Calculated properties

Rb2PdC2 in P-3m1 / PET-OMat-S+D3(BJ) (machine-learned potential) / elastic tensor component C44: 5.02 GPa / Poisson's ratio (Voigt–Reuss–Hill average): 0.315
R8 Si in No. 148 / SCC-DFTB (tight binding) (remark: without LO-TO splitting) / maximum zone-center phonon frequency (no LO-TO splitting): 484 1/cm; vs observed: Si (diamond, Fd-3m): highest zone-centre phonon = 15.56 THz, or 519 cm⁻¹ (Raman spectroscopy)
CdZnS2 in R3m / AM05+U / mean clamped-ion dielectric constant: 5.851 / mean long-wavelength refractive index: 2.419
CoMo₂NiP₂ in No. 189, +1.5% shear, axes [0001] and [11̄00] / DFT-PBE (remark: doubtful: the average over energy may be far from the value at the Fermi level itself, and can even change the other way) / electronic density of states near the Fermi level (within about 0.4 eV): 0.636 states/eV per atom
ordered Ge₀.₂₅Si₀.₇₅C in No. 156 / DFT-PBEsol / lowest ω_opt(Γ) (< 0 if imaginary): 146.2 1/cm / mean clamped-ion dielectric constant: 7.374
Al₂NP in No. 46 / DFT (LDA) (remark: doubtful: it includes the strain energy of another functional's geometry) / formation enthalpy: -0.83 eV per atom
S₃SnTeZr in No. 156, (0001) biaxial strain, ε = -1% / PBE+D3(BJ) / electronic density of states near the Fermi level (within about 0.4 eV): 0.256 states/eV per atom / strain energy: 1.787 meV atom⁻¹ / average in-plane stress (tensile positive): -1.043 GPa
Cl₃In, sheet / GLLB-SC / conduction-band effective mass: 1.00 m0
AlGa₂N₃ in No. 156 / DFT-r2SCAN / mean atomic volume: 11.1 Å3/atom
HfS₄Sn in No. 10, (100) biaxial strain, ε = +1.5% / DFT-HSE06 / calculated minimum direct band gap: 1.058 eV
ordered Si₀.₇₅Sn₀.₂₅ in No. 115, (001) biaxial strain, ε = +1.6% / DFT-r2SCAN / mean atomic volume: 23.9 Å3/atom
TaZrCu in I4mm / MACE-MPA-0 (machine-learned potential) / lowest ω_opt(Γ) (< 0 if imaginary): 91.36 1/cm
Ir₂Si in No. 194, constrained to the Ni₂Si lattice / WC / electronic density of states near the Fermi level (within about 0.2 eV): 0.350 states/eV per atom
diaspore (AlHO₂) in No. 62 / DFT-PBEsol / density: 3.409 g/cm^3 / avg. NN distance rNN: 1.368 angstrom / a-axis length: 9.412 angstrom / unit cell dimension b: 2.847 angstrom / lattice constant c: 4.362 angstrom / average nearest-neighbor distance at the 6-coordinate Al site: 1.917 angstrom; vs observed: density = 3.38 g/cm³ (diaspore, X-ray density), a = 9.425, b = 2.845, c = 4.401 Å (diffraction, on the paper's own axes)
γ′-GaNi₃ / DFT (LDA) / electronic density of states near the Fermi level (within about 0.2 eV): 0.923 states/eV per atom / average electron speed at the Fermi level: 2.399 10⁵ m/s / spin polarization near EF: -40.56 % / largest on-site spin moment: 0.253 μ_B
Gd₃NbO₇ in No. 20 / PBE+U / a-axis length: 7.718 angstrom / unit cell dimension b: 10.72 angstrom / lattice constant c: 7.588 angstrom